Calculated properties

According to PBEsol, WRu₂Ga [P4/mmm] has a calculated band gap of 0.00 eV.
According to PBEsol+D3, GaAl2P2Sb [I-4m2] (at 4 GPa) has a calculated band gap of 0.80 eV.
Measurements on Li3PO4 (Pnma) find an optical gap of 8.16 eV (single crystal, 293 K, optical absorption edge at K = 100 cm-1). At the DD-r²SCANH level, Li₃PO₄ [I-42m] shows a calculated band gap of 10.58 eV.
According to HSE12s, Ca6InGaO2 [Fm-3m] has a calculated band gap of 0.00 eV.
According to rSCAN, TaZrWSi6 [Fmm2] has a calculated band gap of 0.00 eV.
According to HSE06, Ba2SrY [Cmmm] has a calculated band gap of 0.00 eV.
According to optB86b-vdW, InAlAsSb [Pmm2] (-1.2% biaxial strain parallel to (100)) has a calculated band gap of 0.35 eV.
According to TASK, Mg₅S₃SeTe [Imm2] (pressure: 1 GPa) has a calculated band gap of 3.61 eV.
According to r²SCAN50+SOC, SnGeSi₆ [Pm] (remark: doubtful) has a calculated band gap of 2.30 eV.
At the mBJ level, Pb₃Sn₃SeS₅ [Cm] (-1.5% biaxial strain parallel to (100)) shows a calculated band gap of 0.94 eV.
According to revPBE0, InAl₂P₂Sb [Imm2] has a calculated band gap of 1.85 eV.
According to HISS, Sr₂AgO₄ [I4/mmm] has a calculated band gap of 0.00 eV.
According to LDA, ScPbIO₆ [P312] has a calculated band gap of 1.90 eV.
According to r2SCAN, Rh₃CoGa₂ [P-3m1] has a calculated band gap of 0.00 eV.
According to HSE06, LiMgAs [F-43m] has a calculated band gap of 1.96 eV.
In experiments on unstrained YInO3 (P63cm), the band gap is 3.8 eV (powder, diffuse reflectance edge). At the DD-r²SCANH level, YInO3 [Pnma] (-0.8% biaxial strain in the (010) plane) shows a calculated band gap of 5.39 eV.